Calculations on the (001) face of barium iron phosphide (BaFe2P2) in I4/mmm with r2SCAN meta-GGA yield a γ_surf of 0.76 J m⁻².
With r2SCAN+U, Reuss's bound at 300 K, we obtain for olivine lithium nickel phosphate a Reuss bound on the bulk modulus at T = 300 K calculated with r²SCAN+U of 102.9 GPa. Experimentally, it has a bulk modulus of 94 GPa (powder, synchrotron XRD in a diamond anvil cell to 39.7 GPa).
Calculations on magnesium aluminum oxide (MgAl10O16) in P2/m with r2SCAN meta-GGA yield a calculated density of 3.67 g cm⁻³, an energy relative to competing phases of 56 meV per atom and an E_coh of 6.32 eV per atom.
Calculations on Li2CdGeSe4 in I-4 with AFQMC on cohesion (with the RPA's size correction) yield an AFQMC atomization energy per atom of 3.249 eV per atom and a relative correlation contribution to the cohesive energy of 39 %.
Calculations on the (001) face of calcium magnesium silicide (CaMgSi) in P4/nmm with r2SCAN meta-GGA yield a γ_surf of 0.58 J m⁻².
With r2SCAN meta-GGA, we obtain for intermetallic Pd2AuCd8 in Immm a calculated density of 10.20 g cm⁻³, an energy relative to competing phases of 16 meV per atom, an E_coh of 2.07 eV per atom and a total DOS at the Fermi energy of 0.26 per eV per atom.
With r2SCAN meta-GGA, we obtain for B2 CoGa in Pm-3m a formation energy per atom of -0.18 eV per atom. In the lab, it shows a formation enthalpy of -71 kJ/mol (B2).
With G0W0 with the Bethe-Salpeter equation (from r2SCAN), we obtain for ordered Rb0.6Li0.4I in Imm2 a theoretical optical energy gap from BSE on top of G0W0 of 5.51 eV, a lowest direct exciton energy (G0W0+BSE) of 5.51 eV and a theoretical exciton binding energy included in the optical gap of 0.42 eV.
With r2SCAN+U, we obtain for gadolinium copper oxide (Gd3CuO6) in P-1 a volume per atom of 13.4 A^3/atom.
With r2SCAN meta-GGA, we obtain for Li5Fe5Ti2O12 in P1 a formation energy per atom of -2.17 eV per atom.
Calculations on lanthanum iron oxide (La3FeO6) in Cmc21 with HSE06 hybrid DFT yield a formation energy per atom of -3.14 eV per atom.
With r2SCAN+U, we obtain for calcium vanadium oxide (Ca5V3O12) in Pnma a volume per atom of 14.1 A^3/atom.
With r2SCAN+rVV10, we obtain for yttrium oxytelluride (Y2O2Te) in I4/mmm a volume per atom of 18.9 A^3/atom.
With HSE06 hybrid DFT, we obtain for BaMgNa2O8P2 in P-3 a theoretical E_gap of 7.09 eV.
With r2SCAN meta-GGA, we obtain for Fe6Al2B in Fm-3m a G of 22 GPa and a Young's modulus E of 63 GPa.
With r2SCAN meta-GGA, we obtain for Ca2HP in R-3m a formation energy per atom of -0.97 eV per atom.